Formula  Space group  System  observed  Method  Remark  Result
YLuO3  P3m1, trigonal  +0.8% axial strain in the [0001] direction  -  GGA-PBEsol  -  unit-cell parameter a 3.576 angstrom; unit-cell parameter c 5.762 angstrom; ρ_calc 8.115 g cm⁻³; average nearest-neighbor distance ⟨d_NN⟩ 2.222 angstrom; minimum first-shell distance around Y 2.175 angstrom; longest Y bond length in the first coordination shell 2.498 angstrom
Cs2HgO2  I4/mmm, tetragonal  under biaxial strain of -2% in the (001) plane  unstrained Cs2HgO2 (I4/mmm): volume 27.46 Å³/atom (diffraction)  GGA-PBEsol  -  volume per atom 27.7 Å³ per atom
GaAlBN3  P3m1, trigonal  -  -  rev-vdW-DF2  -  electron effective mass m* 0.44 m0
SnReTe4  P-6m2, hexagonal  under 3 GPa  -  rVV10  -  spin polarisation in the vicinity of the Fermi level 2.55 %; largest atomic spin magnetic moment 0.171 μB
δ-MoN  P63mc  -1.2% biaxial strain in the (0001) plane  -  GGA-PBE  -  lattice strain Δd/d_0 of the (0001) planes 0.710 %
Hg2Mg2S3Se  P3m1  -  -  PET-OMAD-S (machine-learned potential)  -  volume per atom 24.8 Å³ per atom
YRu3Al2  P6/mmm, hexagonal  -  -  MACE-MPA-0 (machine-learned potential)  -  formation energy per atom -0.41 eV atom⁻¹
IrNiGeSi  Pm  -  -  GGA-PBE  -  formation energy per atom -0.42 eV atom⁻¹
GaAl  R-3m  -1.5% biaxial strain in the (10-10) plane  -  GGA-PBE  -  electronic density of states near the Fermi level (within about 0.2 eV) 0.411 states/eV per atom; mean in-plane stress σ_∥ (positive = tensile) -1.035 GPa
MgHgSe2  R3m  +1.6% biaxial strain in the (0001) plane, other dimensions held  -  HSE06@PBE  -  calculated smallest direct gap 0.873 eV
strontium hafnate  R3m, rhombohedral  -  -  GGA-PBEsol  -  volume per atom 13.9 Å³ per atom
TiSnSe4  P-3m1  -  -  GGA-PBE  -  N(E_F) 0.182 states/eV per atom
Be2RuPt  P4/mmm, tetragonal  under +3.6% shear between [100] and [001]  -  GGA-PBEsol  -  average nearest-neighbor distance ⟨d_NN⟩ 2.371 angstrom; minimum first-shell distance around Be 2.358 angstrom; longest Be bond length in the first coordination shell 2.910 angstrom
rutile titania  P4_2/mnm, tetragonal  +1.5% axial strain in the [110] direction  unstrained TiO2 (P42/mnm): volume 10.38 Å³/atom (diffraction)  GGA-PBEsol  -  volume per atom 10.5 Å³ per atom
Mo2Ni  Fm-3m, cubic  -  -  MACE-MPA-0 (machine-learned potential)  doubtful: the cell is unstable against strain in DFT  second-order elastic constant C11 212.8 GPa; second-order elastic constant C12 206.2 GPa; second-order elastic constant C44 -32.11 GPa
CsGaS2-mC16  -  under biaxial strain of -2.4% in the (001) plane  CsGaS2 (C2/c): a = 7.432, b = 12.22, c = 5.911 Å (powder, X-ray diffraction, on the paper's own axes)  GGA-PBE  -  unit-cell parameter a 7.546 angstrom; unit cell dimension b 12.09 angstrom; unit-cell parameter c 6.031 angstrom; ρ_calc 3.462 g cm⁻³; average nearest-neighbor distance ⟨d_NN⟩ 2.654 angstrom; minimum first-shell distance around Ga 2.324 angstrom
MnVO2S2  Pm  -  -  GGA-PBEsol  -  electronic density of states near the Fermi level (within about 0.2 eV) 0.545 states/eV per atom; spin polarisation in the vicinity of the Fermi level 0.70 %; largest atomic spin magnetic moment 2.735 μB
rock-salt rubidium chloride  -  ε_biax = +3% in the (001) plane, all other strains zero  unstrained RbCl (NaCl type, Fm-3m): band gap 8.2 eV  GW (G₀W₀@PBE)  -  calculated smallest direct gap 7.583 eV
half-Heusler ZrNiSn  F-43m  -  smallest direct gap 1.0 eV (half-Heusler, single crystal, optical reflectivity with Kramers-Kronig analysis)  GW (G₀W₀@PBE)  -  calculated smallest direct gap 1.631 eV
BaAg2O2  P-3m1, trigonal  -  -  SevenNet-0 (machine-learned potential)  doubtful: it relaxed to a cell whose proportions differ from the given one's by over 8%  lowest zone-centre optic mode frequency (negative when imaginary) 21.94 1/cm
BiSbTe3  -  free-standing 2D crystal, biaxially strained in plane by -0.5%  -  GGA-PBE  -  calculated E_gap 0.88 eV
CaAl2Si2-type BaCd2As2  -  -  band gap 0.73 eV (powder, photoluminescence)  HSE06@PBE  -  calculated E_gap 0.70 eV
WNbCSi  R3m, rhombohedral  ε_biax = +3.6% in the (0001) plane, all other strains zero  -  r²SCAN  -  calculated E_gap 0.00 eV
LiNbS3  R3c, rhombohedral  -  -  HSE06@PBE  -  calculated E_gap 1.82 eV
RbLaPdO3  Imm2, orthorhombic  -  -  GGA-PBEsol  -  volume per atom 15.6 Å³ per atom
Gd3Pt6Ga2  Im-3m, cubic  -  -  PBE+U  -  net magnetization 2.02 μB/atom
silver(I) sulfide  Cmcm, orthorhombic  ε_biax = +2.4% in the (100) plane, all other strains zero  unstrained Ag2S (P21/c): refractive index 3.55 (at 589 nm, only one index listed)  GGA-PBEsol  doubtful  ε_∞ (isotropic average) 9.596; orientationally averaged refractive index in the long-wavelength limit 3.098
CdZnW2O8  P2, monoclinic  under biaxial strain of +1.6% in the (100) plane  -  PBEsol+U  -  volume per atom 11.8 Å³ per atom
V2Mo2O11  R-3m  -1% uniaxial strain along [0001]  -  PBE+D3(BJ)  doubtful  hole eff. mass (directional harmonic avg.) 2.111 m0
Ag2Cu3NiSn2  Pm  -  -  PET-OMat-S (machine-learned potential)  -  formation energy per atom 0.02 eV atom⁻¹
In3Na5O4  Pmm2  +1% uniaxial strain along [010]  -  r²SCAN+D3(BJ)  doubtful  electronic density of states near the Fermi level (within about 0.4 eV) 0.119 states/eV per atom
La2TiO5  Pnma, orthorhombic  under biaxial strain of -1% in the (001) plane  -  GGA-PBEsol  -  electron effective mass m* 2.05 m0